Simulation summary

formula  symmetry  case  method  remark  result  experiment
PbLa2TiO6  R-3  -  hybrid DFT (HSE06)  -  computed minimum direct band gap 3.271 eV  -
CoFeRhSi  F-43m, cubic  -1% uniaxial strain along [001]  HSE12s  -  DOS near E$_F$ (about ±0.2 eV) 0.120 states/eV per atom; spin polarization near the Fermi level 100 %; maximum atom-resolved spin moment 3.692 μ_B; E$_{strained}$ − E$_{unstrained}$ 0.801 meV per atom; uniaxial stress (tension positive) -2.088 GPa  -
SiC (silicon carbide)  Pnnm, orthorhombic  -  hybrid DFT (HSE06)  -  computed electronic band gap 1.16 eV  SiC (phase not stated): band gap = 3.0 eV (indirect, at low temperature)
L12 Au$_3$Ni  Pm-3m, cubic  -  revTPSS  -  ΔE$_f$ 0.10 eV per atom  -
Ag5BrI4  I4/mmm  -1% biaxial strain in the (110) plane  AM05  -  atomic volume 26.7 A^3/atom  -
ThCr2Si2-type Co$_2$LaP$_2$  -  at 2 GPa  hybrid DFT (HSE06)  -  DOS near E$_F$ (about ±0.2 eV) 0.430 states/eV per atom; spin polarization near the Fermi level 10.53 %; maximum atom-resolved spin moment 0.904 μ_B  Co2LaP2 (tetragonal ThCr2Si2-type, I4/mmm) at ambient pressure: ordered moment = 0.44 μB (for Co, neutron powder diffraction)
Al$_2$AuCuO$_4$  P-6m2, hexagonal  -  LAK  -  harmonic average of the effective mass of holes over crystal directions 0.618 m_0  -
Cd$_4$Se$_5$Sn  I-4, tetragonal  -  r²SCAN+SOC  -  atomic volume 30.5 A^3/atom  -
Rb2ZnCl4  I4/mmm  -  DD-r²SCANH  -  computed minimum direct band gap 7.132 eV  -
Mg3AlGaSe6  R3m  -  PET-OMAD-S+D3(BJ) (machine-learned potential)  -  atomic volume 23.3 A^3/atom  -
NNi$_3$Sn  Pm-3m, cubic  -1.5% biaxial strain in the (111) plane  PBEsol+DMFT  -  computed electronic band gap 0.00 eV  -
zinc-blende indium antimonide  -  +2% uniaxial strain along [110]  DFT-PBEsol  without LO-TO splitting  highest Γ-point phonon frequency 173 cm^-1  unstrained InSb (F-43m): highest zone-centre phonon = 179.5 cm⁻¹ (300 K, THz-TDS and far-FTIR reflectivity)
Br$_2$ClK$_3$  P-3m1, trigonal  -  rSCAN  -  ΔE$_f$ -2.09 eV per atom  -
CaGeO$_5$Si  C2/c, monoclinic  -  rigid-ion Morse (force field)  -  atomic volume 11.1 A^3/atom  -
Mg$_3$PbSe$_2$Te$_2$  Amm2, orthorhombic  -  hybrid DFT (HSE06)  doubtful: it includes the strain energy of another functional's geometry  ΔE$_f$ -0.98 eV per atom  -
AsK$_3$O$_9$Ta$_2$  P-3m1, trigonal  -  DSH+SOC  -  computed minimum direct band gap 5.576 eV  -
AsBa$_2$LuO$_6$  Fm-3m, cubic  -  DFT (LDA)  -  atomic volume 13.0 A^3/atom  -
BHf$_5$N$_4$  I4/m, tetragonal  at 3 GPa  DFT (r2SCAN)  -  lowest zone-centre optic mode frequency (negative when imaginary) 127.7 cm^-1  -
Cu$_2$LaS$_4$Y  P-3m1, trigonal  -  DFT (r2SCAN)  -  average ε$_∞$ 5.101; mean long-wavelength refractive index 2.258  -
AsPt  P-3m1, trigonal  -  PET-OMat-S (machine-learned potential)  -  lowest zone-centre optic mode frequency (negative when imaginary) 86.70 cm^-1  -
Al$_2$N$_4$SnZn  I-4, tetragonal  -  hybrid DFT (HSE06)  -  computed minimum direct band gap 3.028 eV  -
Ag$_5$CdHf$_6$  Cmm2, orthorhombic  -  PET-OMat-S (machine-learned potential)  -  lowest zone-centre optic mode frequency (negative when imaginary) 53.52 cm^-1  -
AlCdGaSe$_3$Te  P1, triclinic  -  DFT (LDA)  -  average electron effective mass 0.15 m_0  -
Ag$_2$As$_2$Ca  P-3m1, trigonal  -  BEEF-vdW  -  DOS near E$_F$ (about ±0.2 eV) 0.571 states/eV per atom  -